DFT results

Ca2Mg2Ag5Au3In4 [Cm]; PET-OMat-S (machine-learned potential) (remark: doubtful); energy of mixing from CaMgAu4In2 and CaMgAg4In2 in the R-3m structure -2.821 meV/atom
AuFeSb₄ (010) surface [P2₁/c], film thickness 12.8 Å; hybrid DFT (HSE06); density of states within about 0.2 eV of the Fermi level 0.316 states/eV per atom; spin polarisation near the Fermi level 11.50 %; largest spin moment on one atom 2.557 μB
Mg₃Sr₄ [Cmmm], point defect Zn(Mg), substitution level 1/12; DFT (PBEsol); density of states within about 0.4 eV of the Fermi level 1.068 states/eV per atom
neodymium ditelluride [P4/nmm]; DFT (r2SCAN); volume 31.3 Å³ per atom; vs experiment: volume = 29.30 Å³/atom (diffraction)